First-principles data

Q: What does r²SCAN+rVV10 give for AGGS (AgGaGeS₄) in I4̄?
A: The net magnetization is 0.00 μB/atom.

Q: What does r2SCAN give for the terbium copper tin sulfide Tb₃CuSnS₇ in P6₃?
A: The shear modulus is 31 GPa and the modulus of elasticity in tension is 80 GPa.

Task: estimate the HSE06 result for ZrO₂:Sc with a 3-fold VO beside the dopant (Δμ(O) = −4 eV).
Answer: thermal depth of the first trapped electron 1.33 eV, optical trap depth of the first electron 2.34 eV, U value of the defect 0.584 eV and binding energy 0.820 eV

Task: estimate the r2SCAN result for the (110) surface of Rh2CdGe in P4/mmm.
Answer: specific surface energy 1.35 J/m2

Q: What does r²SCAN+rVV10 give for the barium lead chloride BaPb₄Cl₁₀ in R3̄m?
A: The ρ_calc is 5.06 g cm⁻³, the energy above the convex hull of competing phases is 34 meV/atom and the cohesive energy is 3.59 eV atom⁻¹.

Task: estimate the r²SCAN+U result for the lanthanum bismuth nickel oxide LaBiNiO₆ in P312.
Answer: average volume per atom 13.6 Å³ per atom

Q: What does PBE give for H3C–Si(O)–Si–Cl dimers at +1.5% strain?
A: The strain and crowding energy E_strain+crowding is 0.95 eV per dimer.

Task: estimate the VASP (PBEsol with hybrid band edges) result for SnSe containing 10^19.45 Na atoms/cm³, grown at 475 °C and anion richness 1 (0 = anion-poor, 1 = anion-rich) (remark: in holes, at the solubility limit).
Answer: log10 of the doping limit per cubic centimeter 19.99

Task: estimate the r2SCAN result for the sodium magnesium zirconium carbide NaMg₂Zr₂C in P3̄m1.
Answer: enthalpy of formation -0.34 eV atom⁻¹

Task: estimate the r2SCAN result for cubic Laves phase SrIr₂.
Answer: computed band gap Eg 0.00 eV
Measurements on it find a band gap of 0 eV (a metal, no gap).

Q: What does r2SCAN give for Ra2Sc2O5 in Ima2?
A: The average volume per atom is 16.9 Å³ per atom.

Q: What does r²SCAN+rVV10 give for the magnesium indium aluminum oxide MgInAlO₄ in Imma?
A: The computed band gap Eg is 3.38 eV.

Task: estimate the HSE06 result for Pb(AsF₆)F₃ in C2/c.
Answer: computed band gap Eg 3.09 eV

Task: estimate the r²SCAN+rVV10 result for GdBrCl in P6₃mc.
Answer: max. atomic moment 7.30 μ_B, saturation magnetisation μ_0M_s 0.00 T and ferromagnetic stabilization energy relative to the lowest competing magnetic order -1 meV per magnetic atom

Task: estimate the HSE06 result for thenardite-type cadmium orthosilicate.
Answer: computed band gap Eg 3.21 eV

Q: What does r2SCAN give for zinc-blende beryllium sulfide?
A: The ρ_calc is 2.36 g cm⁻³ and the cohesive energy is 4.60 eV atom⁻¹.
In the lab, it shows a density of 2.36 g/cm³ (cubic, 298 K) and a cohesive energy of 200 kcal/mol (four-coordinate structure).

Q: What does our DFT code (r²SCAN) give for GaN grown in a hydrogen ambient (10^−1 bar, 1150 °C, anion share 0.8) with Mg at a doping level of 10^16.5 cm⁻³ and given a post-growth anneal at 800 °C (remark: hydrogen from H2 or its compound with the anion, whichever gives it the lower chemical potential)?
A: The Fermi level at 300 K is 0.230 eV.

Q: What does r2SCAN give for the (201) facet of barium nickel phosphide BaNiP in Pnma (no spin)?
A: The vacuum work function is 3.01 eV.

Q: What does r2SCAN give for the lanthanum samarium bismuth oxide LaSm₃Bi₈O₁₈ in Cm?
A: The average volume per atom is 17.6 Å³ per atom.

Q: What does r²SCAN+rVV10 give for TlAsO₂ in Cc?
A: The net magnetization is 0.00 μB/atom.

Q: What does PBE give for intermetallic CeRh₂Ir in P4/mmm?
A: The average volume per atom is 16.8 Å³ per atom.

Q: What does r²SCAN+rVV10 give for the cesium palladium bromide CsPdBr₃ in P2₁/c?
A: The ρ_calc is 4.74 g cm⁻³, the energy above the convex hull of competing phases is 54 meV/atom and the cohesive energy is 3.00 eV atom⁻¹.

Q: What does r²SCAN+rVV10 give for BiScGeTe₄ in Cm?
A: The net magnetization is 0.00 μB/atom.

Q: What does PBE give for rock-salt lutetium monotelluride (100) in Fm3̄m?
A: The specific surface energy is 0.17 J/m2.

Q: What does HSE06 give for Zn3(BO3)(PO4) in P-6?
A: The computed band gap Eg is 5.18 eV.

Q: What does our DFT code (r²SCAN) give for silicon (dopant: boron, concentration: 10^17.9 atoms/cm³, growth temperature: 750 °C)?
A: The base-10 logarithm of the hole concentration per cm³ is 17.85, the thermal ionisation energy of the acceptor is 0.0274 eV and the dopant supersaturation is -0.343 eV.

Q: What does r2SCAN give for the (0001) surface of NaTh3As4 in R-3m?
A: The vacuum work function is 2.57 eV.

Task: estimate the r2SCAN result for the cadmium aluminum chloride CdAlCl₄ in P1̄.
Answer: computed lowest direct bandgap 3.62 eV

Task: estimate the r²SCAN+rVV10 result for the tungsten molybdenum oxide WMoO₆ in P2₁.
Answer: net magnetization 0.00 μB/atom

Q: What does PBEsol against the same mixture give for the barium aluminum hafnium oxide Ba₄Al₂Hf₂O₁₁ in P6₃/mmc (compare: mixture)?
A: The ΔE vs. competing-phase mixture (PBEsol) is 23 meV/atom.

Q: What does PBE give for the barium iridium boride BaIr₂B₂ in I4/mmm?
A: The net magnetization is 0.00 μB/atom.

Task: estimate the r2SCAN result for intermetallic ScPtIn in P6̄2m.
Answer: computed band gap Eg 0.00 eV